DFT results

According to DFT-PBE, GeN8Si2Sn2Zr [Pm, no. 6] has a volume of 14.1 Å³/atom.
At the HSE06@PBE level, the (11-20) facet of AlGaIn2N4 [P3m1, no. 156] (slab thickness = 5.1 Å) shows a calculated band gap of 1.57 eV.
According to DFT-PBEsol, indium substituting for magnesium (In_Mg) in Cu2Mg [R-3m, no. 166] (1-in-8 doping, with -1.5% equibiaxial strain parallel to (111)) has a density of states within about 0.4 eV of the Fermi level of 0.376 states/eV per atom.
According to DFT-PBE, a (110) slab of ordered Sc0.5In0.5N (~9 Å slab cut parallel to {100} of the cubic parent structure, with Al occupying the outermost Sc sites) has an ionization potential of 4.29 eV.
At the DFT-PBEsol level, the (110) facet of CaF2-type CoSi2 (slab thickness = 5.6 Å) shows a surface energy of 1.96 J/m2.
According to DFT-PBEsol, TaNbTe8 [P422] has an elastic Debye temperature of 184.2 K.
According to SevenNet-0 (machine-learned potential), the (10-10) facet of AuCuSn2 [P-3m1, no. 164] (slab thickness = 11.2 Å) has a surface energy of 0.39 J/m2.
At the DFT-PBEsol level, a (101) slab of CuTh2 (thickness ≈ 9 Å, Ag substituted for the outermost Cu) shows a density of states within about 0.2 eV of the Fermi level of 1.344 states/eV per atom.
At the DFT-PBEsol level, a (11-20) slab of CuNi (~7 Å slab cut parallel to {110} of the cubic parent structure, with Ag occupying the outermost Cu sites) shows a calculated band gap of 0.00 eV.
According to DFT-PBE, the (110) facet of Ni2TiW [P4/mmm, no. 123] (slab thickness = 7.5 Å) (remark: doubtful: it includes the strain energy of another functional's geometry) has a surface energy of 2.52 J/m2.
According to HSE06@PBE, neutral hydrogen at an interstitial site (H_i) in Cl3K2Na [P-3m1, no. 164] (24-site supercell) has a calculated widest gap near the Fermi level of 3.606 eV, a calculated gap between filled and empty levels of 3.606 eV, a net spin moment of the cell of 1 μB and a largest spin moment on one atom of 0.236 μB.
At the MACE-MPA-0 (machine-learned potential) level, the (0001) facet of D019 Ir3W [P63/mmc, no. 194] (slab thickness = 11.0 Å) shows a surface energy of 2.47 J/m2.
According to DFT-PBEsol, InGaAlAs3 [P3m1] has a hole mass (harmonic mean over directions) of 0.083 m_e.
At the WC level, the (10-10) facet of hcp Cd (slab thickness = 10.2 Å) shows a calculated band gap of 0.00 eV. Experiment gives bulk Cd (P63/mmc) a band gap of 0 eV (a metal, no gap).
At the PET-OMAD-S (machine-learned potential) level, Al6P5As [R3] shows a volume of 20.8 Å³/atom.
At the DFT (r2SCAN) level, the (11-20) facet of ordered Sn0.25Ge0.75 [R3m, no. 160] (8.5 Å thick hydrogen-passivated film) shows an electron affinity of 3.75 eV.